First-principles data

crystal & space group & case & experiment & method & volume [Å³/atom] \\
\hline
orthorhombic GeSi$_4$C$_4$Sn & Imm2, #44 & -3% equibiaxial strain in (001) & - & GGA-PBEsol & 13 \\
Rh & Fm-3m & - & volume 13.75 Å³/atom (diffraction) & MS2 & 13 \\